## S3 Se1 W2 [Cm], under biaxial strain of +2% in the (100) plane
LDA (VWN) results
theoretical band gap: 0.71 eV

## VO2 [Fm-3m]
revPBE results
remark: doubtful: it includes the strain energy of another functional's geometry
energy difference ΔE with respect to the I4/mmm phase: 435.0 meV atom⁻¹

## Ru2Cu3Al3 [P-6m2]
SevenNet-l3i5 (machine-learned potential) results
C44: 6.40 GPa

## elemental phosphorus, nanosheet, +0.8% equibiaxial in-plane strain
revPBE results
total energy per atom referenced to zero strain: 1.133 meV atom⁻¹
avg. in-plane σ2D (tension > 0): 0.579 N/m

## Ag6 Bi1 Sb1 Se6 [R3]
SevenNet-0 (machine-learned potential) results
V/N: 26.0 Å3/atom

## Ba1 Cl1 K3 Se2 [P4/mmm]
PET-OMat-S (machine-learned potential) results
B0: 18 GPa

## wurtzite ZnSe [P63mc]
PBE+D3(BJ) results
V/N: 22.9 Å3/atom
measured: volume 22.39 Å³/atom (diffraction)

## K1 Li1 O6 Ta2 [R32]
GGA-PBEsol results
hole effective mass (harmonic mean over directions): 1.958 m_0